r²SCAN gives orthorhombic Al7InN2P6 [Pmm2] (-1.2% uniaxial strain along [010]) a longest Al–X distance (X = first-shell neighbor) of 2.392 Å and a ⟨ε⊥⟩ of 0.332 %.

r²SCAN predicts that tetragonal CdAu3 [I4/mmm] (+2% uniaxial strain along [110], other dimensions held) has a ⟨dNN⟩ of 2.943 Å, a shortest center-to-vertex distance in the Cd coordination polyhedron of 2.943 Å and a longest Cd–X distance (X = first-shell neighbor) of 3.002 Å.

HSE12s predicts that tetragonal AgCrTa2 [P4/mmm] has a computed bandgap energy of 0.00 eV.

PET-OMat-S (machine-learned potential) gives tetragonal GaTa2 [I4/mmm] (on the lattice of Ta2Cd) a bulk modulus B0 of 107 GPa.

MS-B86bl predicts that rhombohedral Al2MnFe4 [R-3m] (at 2 GPa) has a magnetization M of 1.61 μB per atom.

PBEsol predicts that Pt3Ag5 [R-3m] has a cell volume per atom of 15.8 A^3/atom.

r²SCAN predicts that Pt4Fe4Ga [I4/mmm] has a mean density of states in a window of roughly ±0.2 eV centred on EF of 0.629 states/eV per atom, a spin polarisation near the Fermi level of -53.06 %, a VRH shear modulus G of 59.78 GPa, a VRH-averaged elastic modulus E of 163.1 GPa, an elastic stiffness coefficient c11 of 322.7 GPa and an elastic stiffness coefficient c12 of 121.7 GPa.

PBEsol gives rhombohedral GaIr3Mg2 [R-3m] (on the lattice of Mg2Co3Ga) a mean density of states in a window of roughly ±0.2 eV centred on EF of 1.009 states/eV per atom, a VRH shear modulus G of 76.20 GPa, a VRH-averaged elastic modulus E of 213.9 GPa, an elastic stiffness coefficient c11 of 594.6 GPa, an elastic stiffness coefficient c12 of 451.8 GPa and an elastic stiffness coefficient c13 of 235.2 GPa.

r2SCAN+rVV10 predicts that monoclinic Pb4Cd2I11Br [Pm] has a cell volume per atom of 39.3 A^3/atom.

SevenNet-0 (machine-learned potential) predicts that tetragonal Y4La4Ba [I4/mmm] has a bulk modulus B0 of 27 GPa.

PBEsol+SOC gives monoclinic URbO3Cl [P21/m] (+1% uniaxial strain along [100]) a cell volume per atom of 20.8 A^3/atom. Experimentally, unstrained URbO3Cl (P21/m) has a volume of 20.88 Å³/atom (296 K, diffraction).

PET-MAD-S 1.6+D3(BJ) (machine-learned potential) predicts that orthorhombic Au2KAs [Cmcm] has a lowest q = 0 optical phonon frequency ν_opt (minus sign if imaginary) of 21.23 cm⁻¹.

HSE06 gives chalcopyrite cadmium germanium arsenide [I-42d] (-3.6% biaxial strain in the (100) plane) a computed bandgap energy of 0.58 eV. Measurements on unstrained CdGeAs2 (I-42d) find a band gap of 0.53 eV (0 K).

HSE06+D3 gives cubic krypton [Fm-3m] a cell volume per atom of 54.5 A^3/atom.

PBEsol gives tetragonal sodium bismuth sulfide [I41/amd] (-0.5% uniaxial strain along [110]) a ⟨ε⊥⟩ of 0.164 %.

HSE12 predicts that tetragonal NiPdZr4 [I422] has a cell volume per atom of 19.2 A^3/atom.